| Crystal | Space group | System | Method | Remark | Result | observed |
|---|---|---|---|---|---|---|
| In3Ga2AlP6 | P-4m2 | - | DFT-PBEsol | - | transverse acoustic velocity vT in polycrystalline form 3.049 km/s; ΘD (elastic) 357.2 K | - |
| TaNbMoAu | F-43m | - | DFT-PBEsol | - | ρ0λ averaged over transport directions 9.791 10⁻¹⁶ Ω m² | - |
| Nb4B2SnS | P-6m2 | - | MACE-MPA-0 (machine-learned potential) | - | heat of formation -0.62 eV/atom | - |
| MgAu2Al | P4/mmm | - | DFT-PBEsol | - | single-crystal elastic constant C13 96.20 GPa; single-crystal elastic constant C33 132.4 GPa; single-crystal elastic constant C44 53.51 GPa; polarization-averaged intraband plasma energy 7.995 eV; ωp (basal plane) 8.472 eV; unscreened plasma frequency along c 6.942 eV | - |
| MgZnO2 | Pmmn | - | PBEsol on HSE06 bands with spin–orbit coupling | - | μn (directional avg., T = 300 K) 238.9 cm² V⁻¹ s⁻¹; average electron mobility in the strained plane at 300 K 252.0 cm² V⁻¹ s⁻¹; out-of-plane electron mobility at 300 K under in-plane strain 212.7 cm² V⁻¹ s⁻¹ | - |
| K4Na3AgO4 | I-42m | - | MACE-MPA-0 (machine-learned potential) | - | heat of formation -1.06 eV/atom | - |
| Sc2AgGa3 | P3m1 | same cell size and shape as Sc2CuGa3 | DFT-PBEsol | - | DOS near EF (about ±0.2 eV) 0.301 states/eV per atom | - |
| HfW2C3 | P-3m1 | - | DFT (r2SCAN) | - | heat of formation -0.27 eV/atom | - |
| InAlSe2 | R3m | - | DFT (r2SCAN) | - | bulk modulus 49 GPa | - |
| TiCo2Ni | P4/mmm | - | r2SCAN+rVV10 | doubtful | DOS near EF (about ±0.2 eV) 0.519 states/eV per atom; average vF 3.108 10⁵ m/s; spin polarization around the Fermi energy -87.35 %; largest atomic spin magnetic moment 1.323 μ_B | - |
| Mg8Cu2AlZn | P422 | [001] axis strained uniaxially by -1% | DFT-PBEsol | - | mean atomic volume 18.7 Å^3/atom | - |
| Cu4GaAl3 | P4/mmm | - | SCAN | - | DOS near EF (about ±0.2 eV) 0.255 states/eV per atom | - |
| SrAl2Si2O8 | P-3 | - | hybrid DFT (HSE06) | - | lowest ω_opt(Γ) (< 0 if imaginary) 106.9 cm⁻¹ | - |
| CaRuZn2 | P4/mmm | - | hybrid DFT (HSE06) | - | DOS near EF (about ±0.2 eV) 0.336 states/eV per atom; average vF 3.847 10⁵ m/s; GH 45.91 GPa; VRH-averaged elastic modulus E 116.3 GPa; single-crystal elastic constant C11 132.3 GPa; single-crystal elastic constant C12 85.05 GPa | - |
| Cs2TeO4 | I4/mmm | - | DFT (r2SCAN) | without LO-TO splitting | maximum zone-center phonon frequency (no LO-TO splitting) 743 cm⁻¹ | - |
| CaAgTeCl | R-3m | - | TM | - | calculated band gap 1.83 eV | - |
| Mn3ZnO4 | P-43m | - | r2SCAN+rVV10 | not the ground state | mean atomic volume 12.9 Å^3/atom | - |
| PtAu | P4/nmm | - | DFT (r2SCAN) | - | basal-plane resistivity scaling figure of merit (ρ0λ) 7.369 10⁻¹⁶ Ω m²; ρλ along the c-axis 12.99 10⁻¹⁶ Ω m² | - |
| K3LuBr6 | C2/m | - | DFT-PBEsol | - | lowest ω_opt(Γ) (< 0 if imaginary) 10.68 cm⁻¹; relative permittivity εr (electronic contribution, averaged over directions) 2.878; directionally averaged long-wavelength refractive index 1.696 | - |
| CsYBiH | P3m1 | - | DFT (LDA) | doubtful | CBM effective mass 3.05 m_e | - |
| CuSiSO2 | Pmc21 | - | PBEsol+D3(BJ) | - | magnetic moment per atom 0.08 μB per atom | - |
| half-Heusler NbRhSn | - | [111] axis strained uniaxially by -0.75% | hybrid DFT (HSE06) | - | calculated band gap 1.33 eV | - |
| SrHg2Si2 | I4/mmm | - | hybrid DFT (HSE06) | without LO-TO splitting | maximum zone-center phonon frequency (no LO-TO splitting) 222 cm⁻¹ | - |
| LiInS2 | P-4m2 | - | r2SCAN+SOC | - | mean atomic volume 22.7 Å^3/atom | LiInS2 (Pna21): volume 22.43 Å³/atom (diffraction) |
| CaGe2Ir2 | I4/mmm | - | DFT-PBEsol | - | heat of formation -0.47 eV/atom | - |
| KRbSe | F-43m | - | rSCAN | - | mean atomic volume 40.7 Å^3/atom | - |
| Ti3MoIn2 | P4/mmm | - | r2SCAN+SOC | - | DOS near EF (about ±0.2 eV) 0.571 states/eV per atom | - |
| Ti2PdAu3 | P4mm | on the lattice of Zr2PdAu3 | DFT (r2SCAN) | - | DOS near EF (about ±0.2 eV) 0.606 states/eV per atom | - |
| Mg4AuAg2 | R-3m | - | r2SCAN+SOC | - | calculated band gap 0.00 eV | - |
| CoBiSe | Pmn21 | - | RPA@r2SCAN | - | heat of formation -0.22 eV/atom | - |
| LaYCu2Al6 | Amm2 | - | r2SCAN+SOC | - | heat of formation -0.51 eV/atom | - |
| Sn3C2Si3 | P3m1 | - | DFT (r2SCAN) | - | lowest ω_opt(Γ) (< 0 if imaginary) -28.39 cm⁻¹ | - |